Calculated properties

[SevenNet-l3i5 (machine-learned potential)] Pt2Ni2Ga3Al3 in Pm, +3% biaxial strain in the (001) plane: strain energy = 14.55 meV/atom, average in-plane stress (tensile positive) = 4.959 GPa
[vdW-DF2] ReS3TaTe in P3m1 (remark: doubtful: it includes the strain energy of another functional's geometry): formation energy from the elements = -0.39 eV per atom
[PBEsol] ordered PbS0.4Se0.6 in C2/m: mean atomic volume = 27.3 Å3/atom
[PBE] AlInSe3 in R-3c, pressurized to 2 GPa: volume strain ε_V = -3.309 %
[PET-MAD-S 1.6 (machine-learned potential)] Al2BaO6Zr in P21/m, pressurized to 3 GPa: mean atomic volume = 13.4 Å3/atom
[GFN1-xTB (tight binding)] Cu in Fm-3m: arithmetic mean of the Voigt and Reuss shear moduli = 18.38 GPa, polycrystalline Young's modulus (Hill) = 50.81 GPa, elastic constant C11 = 86.77 GPa, elastic constant C12 = 64.66 GPa, elastic constant C44 = 25.83 GPa, Hill-averaged Poisson ratio = 0.382; vs experimental value: shear modulus = 45.5 GPa (polycrystal, 291 K, worked, oscillation method), Young's modulus = 123 GPa (fcc), C11 = 176.2 GPa (0 K, adiabatic), C12 = 123 GPa (fcc, single crystal, 298 K), C44 = 75.4 GPa (cubic, single crystal, 298 K), Poisson's ratio = 0.35 (fcc, 293 K)
[PBE+D3(BJ)] ClNZr in R-3m, pressurized to 4.5 GPa: volume strain ε_V = -6.805 %
[MACE-MPA-0 (machine-learned potential)] Bi2Cs3 in C2/c, uniaxial [100] strain of -1%: mean atomic volume = 53.4 Å3/atom; vs experimental value: unstrained Bi2Cs3 (C2/c): volume = 50.91 Å³/atom (293 K, diffraction)
[HSE06@PBE] C5N8Si in I-4: calculated E_gap = 4.24 eV
[LDA] FeCl3, sheet (remark: not the ground state): net magnetization = 1.22 Bohr magnetons per atom
[PBEsol] CdSe2Sn2Te in C2: density of states within about 0.4 eV of the Fermi energy = 0.158 states/eV per atom
[EAM (force field)] Fe4Ni3Pt in C2/m: B_0 = 158 GPa
[PBE] GeSi10Sn in Cm, [001], [010] shear strain component = +1.5%: average nearest-neighbor distance ⟨d_NN⟩ = 2.381 Å, shortest Sn nearest-neighbour distance = 2.524 Å, maximum distance from Sn to its first-shell neighbors = 2.580 Å
[PBEsol] AsGaIn3PSb2 in Pmm2, uniaxial [001] strain of -1%: unit-cell parameter a = 4.347 Å, b = 8.756 Å, c lattice constant = 6.097 Å, calculated density = 5.464 g/cm3, average nearest-neighbor distance ⟨d_NN⟩ = 2.576 Å, shortest Ga nearest-neighbour distance = 2.538 Å
[PBEsol] Au2In in P63/mmc: density of states within about 0.2 eV of the Fermi energy = 0.286 states/eV per atom
[PBE] ordered Ge0.25Si0.75O2 in Immm, (001)-plane biaxial strain: -1.5%: mean atomic volume = 8.3 Å3/atom
[r2SCAN] Ba2O6TiZr in P4/mmm (remark: doubtful): harmonic average of the effective mass of holes over crystal directions = 1.192 m₀
[LDA] ordered CuS0.5Se0.5 in P3m1, uniaxial [0001] strain of +1.5%: density of states within about 0.4 eV of the Fermi energy = 0.350 states/eV per atom
[PBEsol] Bi3Sn5 in R3m: formation energy from the elements = 0.02 eV per atom
[PBE] Al9Mn2Sc in P6/mmm: net magnetization = 0.22 Bohr magnetons per atom
[MACE-MPA-0 (machine-learned potential)] ordered VSe0.5S0.5 in P-6m2 (remark: not the ground state; doubtful: it relaxed to a cell whose proportions differ from the given one's by over 8%): elastic constant C44 = 108.1 GPa
[GFN1-xTB (tight binding)] Ge5Si11 in Pm, +0.5% biaxial strain in the (001) plane: harmonic average of the effective mass of holes over crystal directions = 0.241 m₀, strain energy = 0.597 meV/atom, average in-plane stress (tensile positive) = 0.834 GPa
[PBE] Ga5N6Y in C2/m (remark: doubtful): harmonic average of the effective mass of holes over crystal directions = 0.647 m₀
[PBE] SSeSn, sheet: calculated E_gap = 0.96 eV